DFT results

According to PET-OMAD-S+D3(BJ) (machine-learned potential), GaAl₂As₃ in P3m1 has a formation enthalpy of -0.33 eV per atom.
At the PBEsol+D3(BJ) level, Ga2C in P63/mmc shows a formation enthalpy of 0.47 eV per atom.
According to HSE06, Ag2HgZrSTe3 in Cm has a calculated direct band gap of 1.215 eV.
At the CHGNet 0.3.0 (machine-learned potential) level, LiF in P63/mmc shows a cell volume per atom of 10.0 Å³ per atom. As measured, LiF (Fm-3m) has a volume of 8.17 Å³/atom (diffraction).
According to GGA-PBEsol, Cs₂NaRhF₆ in Fm3̄m (+3% equibiaxial strain in (001)) has a frequency of the lowest Γ-point optical mode (negative values denote imaginary frequencies) of 65.26 cm^-1, a ⟨ε∞⟩ of 2.572, a static refractive index n(0) averaged over directions of 1.604 and a Δn (ne − no) of -0.005.
According to MACE-MPA-0 (machine-learned potential), LuAuOSe in Cmme has a frequency of the lowest Γ-point optical mode (negative values denote imaginary frequencies) of 19.34 cm^-1.
At the r²SCAN+D3(BJ) level, SrCu₂Sn₂ in C2/m shows a cell volume per atom of 21.8 Å³ per atom.
At the HSE06 level, In₃Ga₂P₄As in Imm2 (-1% equibiaxial strain in (001)) shows a calculated direct band gap of 1.377 eV, a strain-induced change in total energy of 1.684 meV/atom and a mean in-plane normal stress in the tension-positive convention of -1.137 GPa.
According to HSE06, La₂IrTe in R3̄m (remark: without LO-TO splitting) has an ω_max(Γ) of 153 cm^-1.
At the GGA-PBEsol level, SrYCuS₃ in Cmcm shows a CBM effective mass of 0.69 m₀.
At the GGA-PBEsol level, MgSbSe₂I in C2/m (uniaxial strain ∥ [100]: -0.8%) shows a strain-induced change in total energy of 0.226 meV/atom and a tension-positive uniaxial stress of -0.336 GPa.
At the r²SCAN0 level, ZnO (zinc monoxide) in P6₃mc shows a cell volume per atom of 11.6 Å³ per atom.